Simulation summary

[MN12-SX] Pd3Ag (Pm-3m), -1.5% biaxial strain in the (001) plane: density of states within about 0.2 eV of the Fermi level = 0.590 states/eV per atom
[TASK] HfRh2Ni (P4/mmm): density of states within about 0.2 eV of the Fermi level = 0.994 states/eV per atom, mean Fermi velocity = 3.298 10⁵ m/s
[HSE06] trigonal barium disilicide (P3̄m1), [0001], [11̄00] shear strain component = +3.6%: density of states within about 0.2 eV of the Fermi level = 0.204 states/eV per atom, mean Fermi velocity = 6.234 10⁵ m/s, energy relative to the unstrained cell = 5.309 meV/atom, shear stress = 1.835 GPa
[HSE06] Sn7C (Pm), +1.8% shear strain between [001] and [010]: density of states within about 0.2 eV of the Fermi level = 0.134 states/eV per atom, energy relative to the unstrained cell = 0.811 meV/atom, shear stress = 0.491 GPa
[LAK] NbSi₃C₄ (R3m): density of states within about 0.2 eV of the Fermi level = 0.326 states/eV per atom
[revTPSS] Mg₂NiAu₃ (R3̄m): density of states within about 0.2 eV of the Fermi level = 0.520 states/eV per atom
[WC] Nb₃W₅ (P4/mmm): density of states within about 0.2 eV of the Fermi level = 0.491 states/eV per atom
[OFR2] TiNbAl (P6₃/mmc), [112̄0], [11̄00] shear strain component = +1.2%: density of states within about 0.2 eV of the Fermi level = 0.446 states/eV per atom, energy relative to the unstrained cell = 0.630 meV/atom, shear stress = 0.998 GPa
[PBEsol] ScPdGe (P-62m): density of states within about 0.2 eV of the Fermi level = 0.569 states/eV per atom
[LDA] Ti₂CoPb (F4̄3m): density of states within about 0.2 eV of the Fermi level = 0.533 states/eV per atom, mean Fermi velocity = 1.564 10⁵ m/s, spin polarisation near the Fermi level = 41.61 %, largest spin moment on one atom = 1.702 μB
[PBEsol] rhombohedral lanthanum ferrite, uniaxial strain ∥ [0001]: -2%: density of states within about 0.2 eV of the Fermi level = 0.543 states/eV per atom, spin polarisation near the Fermi level = -61.41 %, largest spin moment on one atom = 2.455 μB [experimental value: unstrained LaFeO3 (Pnma): ordered moment 4.65 μB (for Fe, 43 K, neutron powder diffraction)]
[LDA] TiPtNiZn (I4̄m2), uniaxially strained by -2.25% along [100], zero transverse strain (remark: doubtful: the average over energy may be far from the value at the Fermi level itself, and can even change the other way): density of states within about 0.2 eV of the Fermi level = 0.663 states/eV per atom
[MS-PBEl] AuCd₂Ga (R3m), cell parameters taken from AuIn₂Ga: density of states within about 0.2 eV of the Fermi level = 0.375 states/eV per atom, mean Fermi velocity = 10.37 10⁵ m/s
[HSE06] CaYSeS (R3m), [0001], [11̄00] shear strain component = +1.2%: density of states within about 0.2 eV of the Fermi level = 0.306 states/eV per atom, mean Fermi velocity = 6.915 10⁵ m/s, energy relative to the unstrained cell = 0.624 meV/atom, shear stress = 0.726 GPa
[r2SCAN] V₃Zn (P4/mmm): density of states within about 0.2 eV of the Fermi level = 0.881 states/eV per atom, mean Fermi velocity = 2.753 10⁵ m/s, Drude plasma energy (mean over directions) = 4.329 eV, Drude plasma energy (in the basal plane) = 4.666 eV, Drude plasma energy (along c) = 3.562 eV, resistivity times mean free path, ρλ (mean over directions) = 8.931 10⁻¹⁶ Ω m²
[rVV10] Ti₃S₂Se₃Te (P3m1), [112̄0], [11̄00] shear strain component = +5.4%: density of states within about 0.2 eV of the Fermi level = 0.393 states/eV per atom, energy relative to the unstrained cell = 7.950 meV/atom, shear stress = 2.056 GPa
[rMS-RPBEl] PdCuAl2 (P4/mmm): density of states within about 0.2 eV of the Fermi level = 0.209 states/eV per atom, mean Fermi velocity = 11.04 10⁵ m/s
[LDA] TiTa₃C₂ (P3m1): density of states within about 0.2 eV of the Fermi level = 0.598 states/eV per atom
[HSE12] ZrVW2 (P4/mmm): density of states within about 0.2 eV of the Fermi level = 0.894 states/eV per atom, mean Fermi velocity = 5.209 10⁵ m/s
[PBEsol] Ca₂PdAu (Fm3̄m), +0.5% equibiaxial strain in (110): density of states within about 0.2 eV of the Fermi level = 0.466 states/eV per atom, mean Fermi velocity = 6.867 10⁵ m/s, energy relative to the unstrained cell = 0.351 meV/atom, mean in-plane stress, positive in tension = 0.489 GPa
[r2SCAN] Mg₄IrPtAl₂ (P6̄m2): density of states within about 0.2 eV of the Fermi level = 0.415 states/eV per atom
[PBEsol] MgHg₂O₃ (Immm): density of states within about 0.2 eV of the Fermi level = 0.191 states/eV per atom, shear modulus (Hill average) = 14.18 GPa, Young's modulus (Hill average) = 40.74 GPa, Poisson's ratio (Hill average) = 0.436, longitudinal speed of sound in a polycrystal = 3.511 km/s, transverse speed of sound in a polycrystal = 1.179 km/s
[r2SCAN+rVV10] Y₂Ni₂Ga (Immm), -0.75% equibiaxial strain in (001): density of states within about 0.2 eV of the Fermi level = 0.632 states/eV per atom, energy relative to the unstrained cell = 0.980 meV/atom, mean in-plane stress, positive in tension = -1.162 GPa
[PBEsol] YFe₂GeSi (I4mm), -0.75% equibiaxial strain in (001): density of states within about 0.2 eV of the Fermi level = 0.959 states/eV per atom, spin polarisation near the Fermi level = -39.68 %, largest spin moment on one atom = 0.414 μB, energy relative to the unstrained cell = 1.050 meV/atom, mean in-plane stress, positive in tension = -1.046 GPa